Formula; Symmetry; Theory; Remark; Heat of formation [eV per atom]; experimental value
Ga3InSb4; R3m, no. 160; DFT-PBEsol; -; -0.09; -
CaHgF4; Cmmm, no. 65; DFT-r2SCAN; doubtful: it includes the strain energy of another functional's geometry; -2.86; -
WPF; P-6m2; DFT (LDA); doubtful: it includes the strain energy of another functional's geometry; -0.51; -
NiTe; R-3m; SevenNet-0 (machine-learned potential); doubtful: it includes the strain energy of another functional's geometry; -0.15; NiTe (NiAs type, P63/mmc): formation enthalpy = -8.52 kcal/mol (298 K)
GeCO4; P2, no. 3; SevenNet-0 (machine-learned potential); -; -1.26; -
TaSiC2; P63mc, no. 186; DFT-PBEsol; -; 0.10; -
TiPtAl2; Pmn21, no. 31; DFT-PBEsol; -; -0.72; -
TiMoAl2; Pmmm; DFT-PBEsol; -; -0.30; -
WC-type TaN; -; MS2; -; -1.21; TaN (phase not stated): formation enthalpy = -1.31 eV/atom (298 K)
Ag2FBr; P4/mmm, no. 123; DFT-PBEsol; -; -0.58; -
RuFeTe2Se2; P2/m; revPBE; doubtful; -0.20; -
SnPbZrTiO6; Pmm2, no. 25; DFT-PBE; doubtful: it includes the strain energy of another functional's geometry; -2.35; -
ScVSi; Pnma; DFT-PBE; -; -0.58; -
La4Hf3O12; R-3, no. 148; DFT-PBE; -; -3.52; -
MoAg6; Fm-3m, no. 225; DFT-PBEsol; doubtful; 0.55; -
HfSiC2; P3m1, no. 156; DFT-PBE; -; -0.06; -
TaP; I41md, no. 109; DFT-PBEsol; -; -1.02; -
MgCd3Zn3Se7; R3m, no. 160; PET-OMAD-S (machine-learned potential); -; -0.68; -
Co2HgCd; Fm-3m; revTPSS; "not the ground state; doubtful: it includes the strain energy of another functional's geometry"; 0.46; -
3R-MoSSe; R3m, no. 160; MACE-MPA-0 (machine-learned potential); doubtful: it includes the strain energy of another functional's geometry; -0.74; -
T1-phase NaNbO3; -; DFT-PBE; -; -2.51; NaNbO3 (orthorhombic perovskite, Pbcm): formation enthalpy = -1299 kJ/mol (powder, 298 K, oxide melt solution calorimetry with thermochemical cycle)
Ta5NbP6; P-6; DFT-PBE; -; -0.40; -
ZrGeSiN4; Pm; DFT-PBE; doubtful: it includes the strain energy of another functional's geometry; -0.63; -
CoCu3; Pm-3m; DFT-r2SCAN; doubtful: it includes the strain energy of another functional's geometry; 0.14; -